First-principles data

With LDA, we obtain for a two-dimensional (2D) nanosheet of SiV2MoO10 (uniaxial strain ε_yy = +1.5%, y in-plane and ⊥ shortest lattice vector) a computed smallest direct gap of 1.888 eV.
With RPBE+D3(BJ), we obtain for GdOBr (P4/nmm) a magnetic moment of 2.33 μB/atom.
Calculations on Ti3VO8 (Cm) (+0.5% biaxial strain in the (001) plane) with MACE-MPA-0 (machine-learned potential) yield an energy relative to the unstrained cell of 0.357 meV/atom and a mean in-plane stress, positive in tension of 0.985 GPa.
With GGA-PBE, we obtain for TiAgCu2 (Fm-3m) a lowest optical phonon at the zone centre (negative if imaginary) of 141.5 cm⁻¹.
With Stillinger-Weber (force field), we obtain for ordered Cd0.25Hg0.75Te (P-4m2) (+4.5% [100]/[001] shear strain) an energy relative to the unstrained cell of 4.018 meV/atom and a shear stress of 0.845 GPa.
With GW (G0W0@PBE), we obtain for W2SSe2Te (P3m1) a computed smallest direct gap of 1.218 eV.
Calculations on 2H-Si0.5Ge0.5 (under uniaxial strain of -1.2% in the [11-20] direction) with Tersoff (force field) (remark: without LO-TO splitting) yield a highest zone-center phonon of 455 cm-1. Experimentally, Si0.5Ge0.5 (diamond-type random alloy, Fd-3m) has a highest zone-centre phonon of 490 cm⁻¹ (film, 300 K, Raman scattering).
With GGA-PBEsol, we obtain for ordered InGa0.5Al0.5S3 (R3) (R3-ordered, unlike-pair fraction 12%) an energy relative to the R3 order with 75% unlike pairs of 0.590 meV/atom.
Calculations on ordered MgSe0.25Te0.75 (I-42m) with HSE06@PBE yield a computed band gap of 3.03 eV.
With CHGNet 0.3.0 (machine-learned potential), we obtain for Cs2SnF6 (P-3m1) a bulk modulus of 20 GPa.
With LDA, we obtain for ordered Mg0.5Zn0.5O (P-4m2) (+1% biaxial (001) strain at constant perpendicular cell length) a computed smallest direct gap of 2.060 eV. As measured, Mg0.5Zn0.5O (alloy, P63mc) has a band gap of 4.5 eV (film).
With LDA, we obtain for MnZnTe2 (Cm) a magnetic moment of 0.00 μB/atom.